compound  space group  system  theory  calculated band gap [eV]  lab value
chalcopyrite ZGP  #122  biaxially strained by -1% in the (110) plane  rSCAN  1.41  unstrained ZnGeP2 (chalcopyrite, I-42d): band gap 2.2 eV (298 K)
tetragonal Pd5Pt  #123  in the Pd5Ni lattice  vdW-DF-cx  0.00  -
half-Heusler TiIrAs  F-43m  at 8 GPa  LDA  0.87  -
triclinic Mo3Se3S2Te  #1  -  HSE06  0.80  -
trigonal SrPbCu2O2Se2  #156  in the SrPbCu2O2S2 lattice  PBEsol+DMFT  0.00  -
wurtzite InP  P63mc  -4.5% biaxial strain in the (10-10) plane, other dimensions held  optB88-vdW  0.84  InP (P63mc): band gap 1.42 eV (nanostructure, 300 K, photoluminescence)
C15 TaV2  -  -  LAK  0.00  band gap 0 eV (C-15, a metal, no gap)
Rh2PdZn3  P4/mmm  at 12 GPa  r2SCAN+D3(BJ)-ATM  0.00  -
rhombohedral In5Al2As4P3  #160  -  HISS+SOC  1.26  -
tetragonal Ag2HgGeTe4  #82  biaxially strained by -1.5% in the (001) plane  r2SCAN+D3(BJ)+SOC  0.00  -
V4GeSiN2  P-6m2  -  SCAN  0.00  -
monoclinic B5N2Sb2As  #8  -  AM05  0.00  -
tetragonal K2HgSiSe4  #121  under uniaxial strain of -2.4% in the [001] direction  M11  7.19  -
orthorhombic YNiB2  #38  under uniaxial strain of +1.5% in the [100] direction  SCAN+rVV10  0.00  -
tetragonal AgPN2  #122  -  M06  4.21  -
tetragonal LuOI (lutetium oxyiodide)  #129  -  BEEF-vdW  3.41  -
triclinic AsP3O4F4  #1  -  DD-RSH-CAM  7.43  -
Rb2HgO2  I4/mmm  -1% biaxial strain in the (110) plane  HSE06@PBE  3.65  -
GaAl2P3  I-4m2  -2% biaxial strain in the (001) plane  PBEsol  1.26  -
trigonal Sn3S2Se4  #164  -  PBEsol+SOC  0.59  -
tetragonal In4N2PAs  #82  -  PBE0  0.89  -
tetragonal BaMgAl  #139  under uniaxial strain of +1% in the [110] direction  HSEsol  0.00  -
Al4PAs2Sb  I-42m  +3% uniaxial strain along [100]  rMGGAC  1.85  -
BaCa3O4  Cmmm  on the lattice of BaSr3O4  HSE06  4.46  -